Calculations on C10H6Te2 [P-1] (at 0.5 GPa) with HSE06+D3 yield a calculated direct band gap of 2.809 eV.

Calculations on K1 O4 Se1 [P-1] with HSE yield a calculated direct band gap of 5.401 eV.

Calculations on CaB2F8 [P-3m1] with HSE yield a calculated direct band gap of 10.47 eV.

In the lab, ZrO2 (monoclinic, P21/c) shows a smallest direct gap of 5.3 eV (electron energy loss spectroscopy). Calculations on anatase-type ZrO2 with N12 yield a calculated direct band gap of 4.268 eV.